DFT results

We ran HSE06 hybrid DFT on intermetallic NiAgCu5 (R3m) ((0001) in-plane biaxial strain of -1%) and found that its volume is 12.5 Å³ per atom.
When Bi1 Ca4 N2 Sb1 Zn2 (P4/mmm) (P4/mmm-type order, 100% pairs of dissimilar atoms) is calculated with DFT (PBEsol), the volume is 19.9 Å³ per atom.
When rhombohedral sulfur is calculated with r²SCAN+D3(BJ), the volume is 23.1 Å³ per atom. In the lab, it shows a volume of 23.56 Å³/atom (183 K, diffraction).
We ran DFT-LDA on MgHgTe2 (Aem2) and found that its volume is 33.2 Å³ per atom.